Calculated properties

We ran PBE on ordered In0.8Al0.2As (space group #160) and found that its unit-cell edge length a is 4.313 Å and its unit cell dimension c is 52.80 Å.
Experiment gives GeNb3 (Pm-3n) a = 5.179 Å (A15, nominal composition, annealed at 1350 C, sample contains Nb5Ge3, X-ray diffraction). When A15 GeNb3 is calculated with PBEsol, the unit-cell edge length a is 5.106 Å.
We ran r2SCAN on selenium substituting for chlorine (SeCl) in hydrophilite (CaCl2) (1 out of 16) and found that its unit-cell edge length a is 6.252 Å, its lattice parameter b is 6.544 Å, its unit cell dimension c is 4.168 Å, its ⟨d⟩ from the doped site to its 3 NNs is 2.903 Å and its atomic volume change ΔΩ/Ω0 is 0.834 %.
When nitrogen substituting for oxygen (NO) (2-fold site) in Ba2Cu2LaO8Ta (space group #123) (1 out of 16) is calculated with PBE, the unit-cell edge length a is 4.024 Å, the unit cell dimension c is 12.08 Å, the ⟨d⟩ from the doped site to its 2 NNs is 1.981 Å and the atomic volume change ΔΩ/Ω0 is -0.574 %.
We ran PBEsol on chlorine substituting for nitrogen (ClN) (next to 3 Mo and 3 W) in MoN3TaW (space group #156) (1 out of 12) and found that its unit-cell edge length a is 2.912 Å, its unit cell dimension c is 8.784 Å, its ⟨d⟩ from the doped site to its 6 NNs is 2.412 Å and its atomic volume change ΔΩ/Ω0 is 5.031 %.
In experiments on Hg2IO (C2/c), a = 17.603, b = 6.981, c = 6.701 Å (crystal structure determination, on the paper's own axes). We ran PBE+D3(BJ) on aurivilliusite (Hg2IO) and found that its unit-cell edge length a is 17.97 Å, its lattice parameter b is 7.071 Å, its unit cell dimension c is 6.658 Å, its calculated density is 8.712 g/cc, its average nearest-neighbor distance is 2.392 Å and its cell angle beta (conventional cell) is 101.2 deg.
We ran LDA on gallium substituting for germanium (GaGe) (next to 2 Ge and 2 Si) in CGe2Si4 (space group #8) (dopant: Ga, 25%) and found that its unit-cell edge length a is 12.25 Å, its lattice parameter b is 3.505 Å, its unit cell dimension c is 11.14 Å, its ⟨d⟩ from the doped site to its 4 NNs is 2.386 Å and its atomic volume change ΔΩ/Ω0 is -0.667 %.
When In substituting for Cd in CdSnS3 (space group R-3) (1 in 6) is calculated with PBE, the unit-cell edge length a is 6.644 Å, the unit cell dimension c is 18.11 Å, the ⟨d⟩ from the doped site to its 3 NNs is 2.608 Å and the atomic volume change ΔΩ/Ω0 is 0.903 %.
When silver substituting for platinum (AgPt) in L11 CuPt (dopant: Ag, 6.25%) is calculated with r2SCAN, the unit-cell edge length a is 2.731 Å, the unit cell dimension c is 12.72 Å, the ⟨d⟩ from the doped site to its 12 NNs is 2.705 Å and the atomic volume change ΔΩ/Ω0 is 0.345 %.
When Hg substituting for In in InAl2N3 (space group Cmc21) (1 in 6) is calculated with PBE, the unit-cell edge length a is 9.875 Å, the lattice parameter b is 5.676 Å, the unit cell dimension c is 5.241 Å, the ⟨d⟩ from the doped site to its 4 NNs is 2.323 Å and the atomic volume change ΔΩ/Ω0 is 0.677 %.
When AlInN3Sc (space group #8) is calculated with PBEsol, the unit-cell edge length a is 16.17 Å, the lattice parameter b is 3.112 Å, the unit cell dimension c is 5.477 Å, the calculated density is 5.837 g/cc, the average nearest-neighbor distance is 2.103 Å and the cell angle beta (conventional cell) is 109.1 deg.
When germanium substituting for aluminum (GeAl) (next to 8 Al and 4 Cu) in Al3Cu2 (space group #139) (1 out of 15) is calculated with r2SCAN, the unit-cell edge length a is 2.741 Å, the unit cell dimension c is 18.40 Å, the ⟨d⟩ from the doped site to its 12 NNs is 2.788 Å and the atomic volume change ΔΩ/Ω0 is 0.491 %.
When Al substituting for Cu in CuTi2S4 (space group I41/amd) (1 in 4) is calculated with PBEsol, the unit-cell edge length a is 7.008 Å, the unit cell dimension c is 9.909 Å, the ⟨d⟩ from the doped site to its 4 NNs is 2.248 Å and the atomic volume change ΔΩ/Ω0 is 1.101 %.
When ordered PtGe0.5Si0.5 (space group #26) is calculated with PBEsol, the unit-cell edge length a is 3.651 Å, the lattice parameter b is 6.014 Å, the unit cell dimension c is 5.649 Å, the calculated density is 13.14 g/cc, the average nearest-neighbor distance is 2.434 Å and the minimum interatomic distance is 2.394 Å.
When Sb substituting for Te in Sn2S2SeTe (space group P3m1) (1 in 4) is calculated with PBE+D3(BJ), the unit-cell edge length a is 3.778 Å, the unit cell dimension c is 12.51 Å, the ⟨d⟩ from the doped site to its 3 NNs is 2.862 Å and the atomic volume change ΔΩ/Ω0 is 2.114 %.
We ran PBEsol on Rh3Te4 (space group #12) and found that its unit-cell edge length a is 12.67 Å, its lattice parameter b is 3.999 Å, its unit cell dimension c is 6.818 Å, its calculated density is 9.071 g/cc, its average nearest-neighbor distance is 2.630 Å and its cell angle beta (conventional cell) is 119.8 deg.